First-principles data

1. ReMoTe4 (P-3m1): rev-vdW-DF2 mean atomic volume 25.5 A^3/atom
2. BN (boron nitride) (Fmm2), at 1 GPa: rev-vdW-DF2 mean atomic volume 8.7 A^3/atom; vs measured: BN (F-43m) at ambient pressure: volume 5.91 Å³/atom (diffraction)
3. AsSbSe3 (Pnma): r2SCAN+D4 mean atomic volume 26.6 A^3/atom
4. NbCrCN (P3m1): DFT (PBEsol) mean atomic volume 9.5 A^3/atom